Calculations on rocksalt ytterbium telluride with r2SCAN+D3 (remark: without LO-TO splitting) yield a top zone-centre optical mode of 123 1/cm. In experiments on YbTe (Fm-3m), the zone-centre TO phonon is 98 cm⁻¹ (IR).
With PET-OMat, harmonic, on a structure that the potential relaxed and DFT didn't, we obtain for stibnite (antimony sulfide) (remark: without LO-TO splitting) a top zone-centre optical mode of 331 1/cm.
Calculations on xenotime erbium phosphate with r2SCAN, harmonic (remark: without LO-TO splitting) yield a top zone-centre optical mode of 1066 1/cm. Experimentally, it has a highest zone-centre phonon of 1060 cm⁻¹ (single crystal, 295 K, polarised Raman scattering).
Calculations on fluorite cerium dioxide with rVV10 (remark: without LO-TO splitting) yield a top zone-centre optical mode of 422 1/cm. When it is measured, the highest zone-centre phonon is 464 cm⁻¹ (cubic fluorite, ceramic, 300 K, Raman scattering).
With revTPSS, we obtain for rocksalt barium selenide (No. 225) (remark: without LO-TO splitting) a top zone-centre optical mode of 106 1/cm. In the lab, it shows a highest zone-centre phonon of 100 cm⁻¹ (infrared reflection TO mode).
Calculations on lithium trivanadate (LiV3O8) (No. 11) with vdW-DF2 (remark: without LO-TO splitting) yield a top zone-centre optical mode of 990 1/cm.
With PET-OMAD, harmonic, on a structure that the potential relaxed and DFT didn't, we obtain for orthorhombic antimony triselenide (remark: without LO-TO splitting) a top zone-centre optical mode of 211 1/cm. When it is measured, the highest zone-centre phonon is 213 cm⁻¹ (at 300 K, by Raman spectroscopy, on a single crystal).
Calculations on rocksalt lead(II) sulfide with PBEsol (remark: without LO-TO splitting) yield a top zone-centre optical mode of 72 1/cm. When it is measured, the highest zone-centre phonon is 65.04 cm⁻¹ (300 K, zone-centre TO phonon).